DFT results

Q: What does WC give for HfCr$_{2}$SiC$_{4}$ (P3m1)?
A: The volume is 11.4 Å^3/atom.

Task: estimate the DFT-r2SCAN result for TiRuAu$_{2}$ (P4/mmm).
Answer: volume 15.7 Å^3/atom

Task: estimate the PET-OMat-S (machine-learned potential) result for ScNiAs (F$\bar{4}$3m).
Answer: volume 16.5 Å^3/atom

Q: What does non-SCC DFTB (tight binding) give for SiO2 (Ibam) (-1.2% uniaxial strain along [100])?
A: The volume is 12.8 Å^3/atom.
Experiment gives unstrained SiO2 (P3221) a volume of 12.55 Å³/atom (diffraction).

Task: estimate the DFT (LDA) result for L10 VPt (+4.5% biaxial strain in the (100) plane).
Answer: volume 14.5 Å^3/atom
When unstrained VPt (P4/mmm) is measured, the volume is 14.08 Å³/atom (diffraction).

Task: estimate the HSE12s+SOC result for ZrTiCo$_{2}$Cu$_{2}$In$_{2}$ (P$\bar{4}$m2) (-0.8% biaxial strain in the (110) plane).
Answer: volume 15.5 Å^3/atom

Task: estimate the DFT-PBEsol result for AgCuGa$_{2}$O$_{4}$ (P$\bar{6}$m2) (at 3 GPa).
Answer: volume 11.2 Å^3/atom

Task: estimate the DFT-PBEsol result for Ti4AlAg3 (I4/mmm).
Answer: volume 16.2 Å^3/atom

Q: What does r²SCAN+D3(BJ)-ATM give for MgMoO$_{4}$ (P2$_{1}$/c)?
A: The volume is 26.5 Å^3/atom.
Experimentally, MgMoO4 (C2/m) has a volume of 13.23 Å³/atom (293 K, diffraction).

Task: estimate the DFT-PBEsol result for NaAuBaTeSe (P2).
Answer: volume 31.7 Å^3/atom

Task: estimate the DFT-PBEsol result for CsY$_{2}$TlSe$_{4}$ (P$\bar{6}$m2).
Answer: volume 29.5 Å^3/atom

Task: estimate the r²SCAN+SOC result for MgLaCuAu (R3m).
Answer: volume 22.2 Å^3/atom

Task: estimate the PET-MAD-S 1.6 (machine-learned potential) result for Cd2Zn5S7 (R3m).
Answer: volume 21.1 Å^3/atom

Q: What does CHGNet 0.3.0 (machine-learned potential) give for TaNb$_{2}$Cr$_{2}$Mo (Cmmm) (+1.2% biaxial strain in the (010) plane)?
A: The volume is 15.9 Å^3/atom.

Q: What does DFT (LDA) give for Ti$_{2}$CuAl$_{3}$ (R$\bar{3}$m) (+2.25% biaxial strain in the (11-20) plane)?
A: The volume is 15.0 Å^3/atom.

Q: What does DFT-HSE06 give for Nb$_{6}$NiGa (Pm$\bar{3}$)?
A: The volume is 16.5 Å^3/atom.